{"formula": "(321) cubic Ti₃Pt surface", "sg": "#223", "xc": "r2SCAN+rVV10", "γ_surf [J/m^2]": 2.48}
{"formula": "Sr2Ca4N3Cl3", "sg": "P-3m1", "xc": "DFT-r2SCAN", "mean atomic volume [A^3/atom]": 20.2}
{"formula": "(011) orthorhombic Lu₃TaO₇ surface", "sg": "#20", "xc": "DFT-r2SCAN", "IP [eV]": 6.32}
{"formula": "double perovskite Sr₂NdTaO₆", "xc": "the study of doping limits (r2SCAN, against HSE06's band edges)", "n-type pinning energy below the CBM [eV]": 0.88, "p-type doping limit above the VBM [eV]": 1.75, "lower of the n-type and p-type doping limits [eV]": 0.88}
{"formula": "tetragonal LiSr₂NiN₂", "sg": "#136", "xc": "DFT-r2SCAN", "remark": "the magnetic order is undecided", "net magnetic moment μ [μ_B/atom]": 0.00}
{"formula": "tetragonal MgBeSn₂As₄", "sg": "#82", "xc": "r2SCAN+rVV10", "elongation of the equilibrium morphology": 1.09, "Wulff shape flatness": 1, "proportion of the equilibrium particle surface occupied by the dominant facet type [%]": 34, "mean surface energy of the equilibrium morphology [J/m^2]": 0.87, "formation energy of a 5-nanometer particle [eV/atom]": -0.137, "sphericity of the Wulff shape": 0.96}
{"formula": "rhombohedral ZnInPSe", "sg": "#160", "xc": "r2SCAN+rVV10", "ρ [g/cm^3]": 4.99, "formation energy ΔEcp relative to the most competing phases [meV per atom]": 20, "cohesion energy [eV/atom]": 3.22}
{"formula": "InTaO3", "sg": "C2/m", "xc": "DFT-HSE06", "net magnetic moment μ [μ_B/atom]": 0.00}
{"formula": "orthorhombic La₁₁LuIn₂₀O₄₈", "sg": "#22", "xc": "DFT-HSE06", "heat of formation [eV/atom]": -2.32}
{"formula": "tetragonal PbCd₁₆Zn₁₅Se₃₂", "sg": "#119", "xc": "DFT-HSE06", "ρ [g/cm^3]": 5.42, "formation energy ΔEcp relative to the most competing phases [meV per atom]": 26}
{"formula": "monoclinic Hg₂Ge₂AsP₃", "sg": "#5", "xc": "the study of doping limits (r2SCAN, against HSE06's band edges)", "n-type pinning energy below the CBM [eV]": -0.46, "p-type doping limit above the VBM [eV]": -0.02}
{"formula": "Cd2SnSiP4", "sg": "I-4", "case": "Sb on Sn's site", "xc": "r2SCAN, against HSE06's band edges", "donor ionisation energy (EC − ED) [eV]": 0.56, "acceptor ionization energy [eV]": 1.78, "depth of the deepest CTL from the closest band edge [eV]": 0.56, "defect PL peak position [eV]": 1.17, "classical energy barrier to non-radiative capture at the defect [eV]": 1.49}
{"formula": "monoclinic NdGaSi₂O₇", "sg": "#14", "xc": "r2SCAN+rVV10", "elongation of the equilibrium morphology": 1.258, "Wulff shape flatness": 1.19, "proportion of the equilibrium particle surface occupied by the dominant facet type [%]": 18, "mean surface energy of the equilibrium morphology [J/m^2]": 1.47, "formation energy of a 5-nanometer particle [eV/atom]": -2.942, "sphericity of the Wulff shape": 0.92}
{"formula": "tetragonal Li₂TiVO₅", "sg": "#129", "xc": "r2SCAN+U", "remark": "the magnetic order is undecided", "largest atom-resolved magnetic moment [μ_B]": 0.70, "μ_0M_s [T]": 0.00, "FM stabilisation energy against the most favourable competing order [meV per magnetic atom]": 0.0}
{"formula": "2H-WS₂", "sg": "#194", "case": "carriers: holes", "xc": "DFT-HSE06", "mh* in the lightest direction (HSE06) [m_e]": 0.59, "HSE06 hole effective mass along the heaviest direction [m_e]": 0.71, "assured hole DOS mass mdh calculated with the HSE06 hybrid functional [m_e]": 0.62, "valence band complexity factor Nv*K* from HSE06": 1.0, "assured p-type complexity factor at the HSE06 level": 1.0, "minimum vertical separation between the two highest valence bands near the VBM (HSE06) [eV]": 0.68}
{"formula": "beta-Bi₂Ti₄O₁₁", "case": "point defect Rh_Ti", "xc": "the study of a defect (r2SCAN, against HSE06's band edges)", "defect formation energy (DFE) with EF at the center of the band gap, under defect-favoring growth conditions [eV]": 0.66}
{"formula": "monoclinic Zn₃Ni₃(AsO₄)₄", "sg": "#14", "xc": "r2SCAN+U", "net magnetic moment μ [μ_B/atom]": 0.00}
{"formula": "beta-TeO₃", "xc": "DFT-r2SCAN", "mean atomic volume [A^3/atom]": 11.5, "measured": "volume = 11.35 Å³/atom (diffraction)"}
{"formula": "rhombohedral Sr₂Pd₇", "sg": "#166", "xc": "DFT-r2SCAN", "heat of formation [eV/atom]": -0.49}
{"formula": "orthorhombic HfZrAs", "sg": "#62", "xc": "DFT-r2SCAN", "modulus of rigidity (G) [GPa]": 65, "tensile modulus [GPa]": 168}
{"formula": "tetragonal KAlO₂", "sg": "#122", "xc": "DFT-r2SCAN", "optical dielectric constant calculated with r2SCAN": 2.59}
{"formula": "Ti2CrB6", "sg": "P6/mmm", "xc": "DFT-r2SCAN", "heat of formation [eV/atom]": -0.85}
{"formula": "tetragonal Cu₁₆Cd₇FeO₃₂", "sg": "#82", "xc": "r2SCAN+U", "bulk modulus [GPa]": 152}
{"formula": "LiZnPS4", "sg": "I-4", "xc": "an optimally tuned hybrid with spin-orbit coupling", "computed band gap [eV]": 4.69, "measured": "optical gap = 3.38 eV (at an unstated temperature)"}